Calculated properties

- Ge2SbAuTe5 (space group P3m1), -2% biaxial strain in the (0001) plane: rev-vdW-DF2 strain normal to the (0001) plane 2.963 %
- Tl2CoAlF7 (space group Imma): r2SCAN largest spin moment on one atom 2.780 μB
- Ba4PbSn5O15 (space group P4/mmm), -2% biaxial strain in the (001) plane: PBE volume 14.2 Å³/atom
- GaAlPSb (space group Pmm2): HSE06 (remark: doubtful: the step to a band edge, which was taken from another method's bands, may not hold here) calculated band gap 0.99 eV
- CuSbCl4 (space group P2/m): PET-OMat-S (machine-learned potential) (remark: doubtful: it includes the strain energy of another functional's geometry) energy of formation -0.79 eV/atom
- wurtzite InN, +3% biaxial strain in the (10-10) plane: SevenNet-l3i5+D3(BJ) (machine-learned potential) volume 16.3 Å³/atom; vs measured: unstrained InN (P63mc): volume = 15.39 Å³/atom (diffraction)
- ScGaGeSiO7 (space group P1), -1% biaxial strain in the (001) plane: r2SCAN static permittivity 11.0
- Na2TaNbO6 (space group R3): PBE (remark: doubtful) hole mass (harmonic mean over directions) 3.384 m_e
- Li2Co3CuB (space group Fd-3m): PBE energy of formation 0.07 eV/atom
- NaAs (space group P4/mmm): PBEsol volume 19.6 Å³/atom
- Cd3HgZn2Se6 (space group P3m1): HSE06@PBE calculated band gap 0.92 eV
- dhcp Pd (space group P6_3/mmc), +2% biaxial strain in the (0001) plane: MEAM (force field) energy relative to the unstrained cell 9.680 meV/atom, mean in-plane stress, positive in tension 4.919 GPa
- ZnSiCl6 (space group P3): PBE volume 23.9 Å³/atom
- CdGeO2 (space group P4/nmm), on the lattice of CdSnO2: rev-vdW-DF2 (remark: doubtful) hole mass (harmonic mean over directions) 1.172 m_e
- In3PAs2 (space group C222): MACE-MPA-0 (machine-learned potential) longitudinal speed of sound in a polycrystal 4.193 km/s, transverse speed of sound in a polycrystal 2.141 km/s, elastic Debye temperature 233.5 K
- TaSiCSn (space group Pmm2), at 5 GPa: LAK density of states within about 0.2 eV of the Fermi level 0.470 states/eV per atom
- Ta4Co6RhCu (space group Cm), at 1.5 GPa: r2SCAN calculated band gap 0.00 eV
- TaNbAsSb (space group Imm2): MS2 density of states within about 0.2 eV of the Fermi level 0.228 states/eV per atom, mean Fermi velocity 3.773 10⁵ m/s
- Rb2Ag2SiGeO6 (space group C2): PBE+D3(BJ) calculated smallest direct gap 1.621 eV
- Co3NiB2 (space group Fmm2), -0.75% uniaxial strain along [010]: vdW-DF-cx net moment 0.39 μB/atom
- Ga3AsSb2 (space group I-4m2), +3% biaxial strain in the (001) plane, other dimensions held: PBEsol (remark: doubtful) energy relative to the unstrained cell 16.97 meV/atom
- KCs3BrICl2 (space group P4/mmm), +3% shear strain between [001] and [100]: LDA mean electron mass 0.44 m_e
- Y2Bi2Se3Te3 (space group Cm), -4.5% biaxial strain in the (100) plane: r²SCAN+D3(BJ) longest distance from Te to its first shell of neighbours 3.231 Å, strain normal to the (100) plane 3.265 %
- VZr2CN2 (space group P3m1), on the lattice of HfZr2CN2: PBE mean distance to the nearest neighbour 2.249 Å, mean distance from the V site to its 6 nearest neighbours 2.262 Å
- Ti2Sn3O10 (space group Cmmm): r2SCAN energy of formation -2.43 eV/atom
- MoSe2, sheet, -1% biaxial strain in its plane: GFN1-xTB (tight binding) (remark: without LO-TO splitting) top optical phonon 306 cm-1
- TiPdSi2 (space group Pmn21), -0.5% uniaxial strain along [001]: PBEsol lattice constant a 3.915 Å, lattice constant b 5.736 Å, lattice constant c 5.016 Å, density 6.205 g/cm³, mean distance to the nearest neighbour 2.523 Å, shortest distance from Si to its first shell of neighbours 2.502 Å
- ordered Cd0.5Zn0.5S (space group R3m): Stillinger-Weber (force field) energy relative to the P3m1 structure 0.00 meV/atom
- C15 NbCr2: PBE density of states within about 0.2 eV of the Fermi level 1.089 states/eV per atom
- Ca2BiH (space group P-6m2), at 6 GPa: LAK hole mass (harmonic mean over directions) 0.927 m_e
- V2PBr (space group Amm2), at 10 GPa: PBE (remark: doubtful) volume 14.5 Å³/atom
- HfZrSi2O8 (space group C222), +1% uniaxial strain along [100]: PET-OMAD-S (machine-learned potential) lowest optical phonon at the zone centre (negative if imaginary) 104.3 cm⁻¹